Li2Lu3Ge3 (Cmcm): calculated and measured properties

Volume: calculated: DFT (r2SCAN) 19.6 Å³/atom | lab: 18.21 Å³/atom (diffraction)